DFT results

| Crystal | Space group | Case | Method | Remark | Result | experiment |
|---|---|---|---|---|---|---|
| B1 RbI | - | - | r²SCAN | - | mean clamped-ion dielectric constant 2.641; n_avg (long-wavelength limit, mean over directions) 1.625; ne − no 0.000 | electronic permittivity 2.6 (table mostly at 300 K), refractive index 1.65 (rocksalt, single crystal) |
| BaSe | Fm3̄m, cubic | with the lattice vectors of BaTe | GGA-PBEsol | - | mean clamped-ion dielectric constant 5.086; n_avg (long-wavelength limit, mean over directions) 2.255; ne − no 0.000 | unstrained BaSe (B1, Fm-3m): refractive index 2.268 (at 589 nm); unstrained BaSe (rock-salt, Fm-3m): electronic permittivity 4.97 |
| Sr2SnPbO6 | I4/m | - | GGA-PBEsol | doubtful | mean clamped-ion dielectric constant 5.498; n_avg (long-wavelength limit, mean over directions) 2.345 | - |
| wurtzite AlSb | - | biaxially strained by -1% in the (112̄0) plane | GGA-PBEsol | doubtful | mean clamped-ion dielectric constant 11.62 | unstrained AlSb (zincblende, F-43m): electronic permittivity 10.24 (from refractive index) |
| Al₃AsSb₂ | Imm2, orthorhombic | - | GGA-PBEsol | doubtful | mean clamped-ion dielectric constant 11.45; n_avg (long-wavelength limit, mean over directions) 3.383 | - |
| K₂PdF₄ | P4/mmm, tetragonal | - | LDA | - | mean clamped-ion dielectric constant 2.338; n_avg (long-wavelength limit, mean over directions) 1.529 | - |
| B1 NaH | - | - | LDA | - | mean clamped-ion dielectric constant 3.341 | - |
| GaAl₂Sb₃ | Imm2, orthorhombic | - | GGA-PBEsol | doubtful | mean clamped-ion dielectric constant 13.99 | - |
| wurtzite CdTe | P63mc | - | GGA-PBEsol | doubtful | mean clamped-ion dielectric constant 9.022; n_avg (long-wavelength limit, mean over directions) 3.004 | CdTe (F-43m): electronic permittivity 7.1, refractive index 2.67 (below the gap) |
| KBiTe₂ | R3̄m, rhombohedral | biaxially strained by +1.6% in the (0001) plane | LDA | doubtful | mean clamped-ion dielectric constant 12.26; n_avg (long-wavelength limit, mean over directions) 3.501 | - |
| rock-salt CaSe | Fm-3m | - | PBE+D3 | - | mean clamped-ion dielectric constant 5.691; n_avg (long-wavelength limit, mean over directions) 2.386; ne − no 0.000 | electronic permittivity 5.1 (rock-salt), refractive index 2.292 (at 555 nm) |
| SrCa2F6 | P-3m1 | -3.6% biaxial strain in the (0001) plane, other dimensions held | r²SCAN | - | mean clamped-ion dielectric constant 2.244 | - |
| ordered W₀.₅Mo₀.₅Se₂ | P6̄m2, hexagonal | biaxially strained by +0.75% in the (0001) plane | PBE+D3(BJ) | doubtful | mean clamped-ion dielectric constant 13.79; n_avg (long-wavelength limit, mean over directions) 3.713 | - |
| LaSc2S4I | P4/mmm | -2% uniaxial strain along [100] | GGA-PBEsol | doubtful | mean clamped-ion dielectric constant 6.350; n_avg (long-wavelength limit, mean over directions) 2.520 | - |
| LiI | P6₃mc, hexagonal | - | LDA | - | mean clamped-ion dielectric constant 3.211; n_avg (long-wavelength limit, mean over directions) 1.792; ne − no 0.011 | LiI (Fm-3m): electronic permittivity 3.8, refractive index 1.96 (298 K, Eu-activated) |
| GaAs | F4̄3m, cubic | with the lattice vectors of GaP | GGA-PBEsol | - | mean clamped-ion dielectric constant 11.91; n_avg (long-wavelength limit, mean over directions) 3.452; ne − no 0.000 | unstrained GaAs (F-43m): electronic permittivity 10.9 (300 K); unstrained GaAs (cubic -43m, F-43m): refractive index 3.6 |
| TlPbI3 | Cmcm | +3% shear strain between [001] and [100] | GGA-PBE | - | mean clamped-ion dielectric constant 6.191; n_avg (long-wavelength limit, mean over directions) 2.488 | - |
| ordered Na₀.₅Li₀.₅Cl | P4/mmm, tetragonal | biaxially strained by -1.5% in the (001) plane | GGA-PBE | - | mean clamped-ion dielectric constant 2.687; n_avg (long-wavelength limit, mean over directions) 1.639; ne − no 0.003 | - |
| AlN | F-43m | - | GGA-PBE | - | mean clamped-ion dielectric constant 4.635; n_avg (long-wavelength limit, mean over directions) 2.153; ne − no 0.000 | electronic permittivity 4.2 (zinc blende); AlN (wurtzite, P63mc): refractive index 2.2 (300 K) |
| K₂PdCl₄ | P4/mmm, tetragonal | - | LDA | - | mean clamped-ion dielectric constant 2.862; n_avg (long-wavelength limit, mean over directions) 1.692 | refractive index 1.714 (middle principal value) |
| W4S7Se | P3m1 | +0.8% biaxial strain in the (0001) plane | PBE+D3(BJ) | doubtful | mean clamped-ion dielectric constant 11.95 | - |
| TiGeO₄ | Cmmm, orthorhombic | with the lattice vectors of SnGeO₄ | GGA-PBE | doubtful | mean clamped-ion dielectric constant 6.684 | - |
| ZnSiN₂ | R3m, rhombohedral | - | LDA | doubtful | mean clamped-ion dielectric constant 5.728; n_avg (long-wavelength limit, mean over directions) 2.393 | ZnSiN2 (Pna21): refractive index 2.179 (film, at 676.4 nm, in the basal plane, TE min guided mode, assumed to be n_x) |
| ordered In₀.₅Al₁.₅O₃ | R3̄, rhombohedral | - | PBEsol+D3(BJ) | - | mean clamped-ion dielectric constant 3.482; n_avg (long-wavelength limit, mean over directions) 1.866; ne − no -0.105 | - |